Calculated properties

α-vanadia in Pmmn, [010] axis strained uniaxially by +1.5%
functional: DFT (LDA)
computed minimum vertical band gap: 2.077 eV
lab value: unstrained V2O5 (Pmmn): smallest direct gap 2.3 eV (powder, diffuse reflectance)

Ni2PdS4 in Cmmm, at 12 GPa
functional: hybrid DFT (HSE06)
remark: without LO-TO splitting
highest-frequency Γ mode without LO–TO splitting: 358 1/cm

ZrMn2As2 in I4/mmm
functional: hybrid DFT (HSE06)
cell volume per atom: 17.4 Å³/atom

ordered Ga0.25Al0.75As0.5Sb0.5 in P3m1
functional: DFT (r2SCAN)
formation energy from the elements: -0.36 eV/atom